{"compound": "Y2S3", "space_group": "R-3c", "method": "HSE06", "computed smallest valence-to-conduction band separation at the same k-point [eV]": 3.70, "expt.": "Y2S3 (monoclinic, P21/m): band gap 2.58 eV"}
{"compound": "MgCd4O5", "space_group": "R-3m", "method": "HSE06", "computed smallest valence-to-conduction band separation at the same k-point [eV]": 1.52, "bandgap calculated with spin–orbit coupling (SOC) [eV]": 1.52}
{"compound": "Ba2CuWO6", "space_group": "I4/mmm", "method": "HSE06", "computed smallest valence-to-conduction band separation at the same k-point [eV]": 3.81}
{"compound": "RbBa3Te3Br", "space_group": "P4/mmm", "method": "HSE06", "computed smallest valence-to-conduction band separation at the same k-point [eV]": 2.44, "bandgap calculated with spin–orbit coupling (SOC) [eV]": 2.15}
{"compound": "SnS2", "space_group": "Pnma", "method": "HSE06", "computed smallest valence-to-conduction band separation at the same k-point [eV]": 1.70, "bandgap calculated with spin–orbit coupling (SOC) [eV]": 1.63, "expt.": "SnS2 (2H, P-3m1): band gap 2.2 eV (indirect); SnS2 (CdI2 type, P-3m1): smallest direct gap 2.88 eV (single crystal, forbidden direct transitions, optical absorption)"}
{"compound": "Bi2(SeO3)2(SeO4)", "space_group": "C2/c", "method": "HSE06", "computed smallest valence-to-conduction band separation at the same k-point [eV]": 5.09}
{"compound": "Hf3N4", "space_group": "Fd-3m", "method": "HSE06", "computed smallest valence-to-conduction band separation at the same k-point [eV]": 2.10, "bandgap calculated with spin–orbit coupling (SOC) [eV]": 1.94, "expt.": "Hf3N4 (I-43d): band gap 1.8 eV (at an unstated temperature, by x-ray absorption and emission); Hf3N4 (cubic Th3P4 type, I-43d): band gap 1.8 eV (nearly direct; spectroscopy combined with theory, soft X-ray spectroscopy)"}
{"compound": "wurtz-stannite Ag2CdGeS4", "method": "r²SCANh", "computed smallest valence-to-conduction band separation at the same k-point [eV]": 1.74, "bandgap calculated with spin–orbit coupling (SOC) [eV]": 1.73, "theoretical density [g/cm3]": 4.78, "ΔE vs. competing phases [meV/atom]": -11, "expt.": "density 4.8334 g/cm³ (orthorhombic, Pmn2_1, X-ray density); Ag2CdGeS4 (Pna21): band gap 2.32 eV (UV/vis/NIR diffuse reflectance)"}
{"compound": "InNHBr", "space_group": "Pmn2_1", "method": "HSE06+D3", "computed smallest valence-to-conduction band separation at the same k-point [eV]": 2.75, "bandgap calculated with spin–orbit coupling (SOC) [eV]": 2.56, "theoretical density [g/cm3]": 5.54, "ΔE vs. competing phases [meV/atom]": 25}
{"compound": "Li8ZnBe7O12", "space_group": "P1", "method": "HSE06", "computed smallest valence-to-conduction band separation at the same k-point [eV]": 6.62}
{"compound": "LiSi3As3", "space_group": "P6_3/m", "method": "HSE06", "computed smallest valence-to-conduction band separation at the same k-point [eV]": 1.84}
{"compound": "CaY(BO3)(CO3)", "space_group": "P2/c", "method": "HSE06", "computed smallest valence-to-conduction band separation at the same k-point [eV]": 6.53}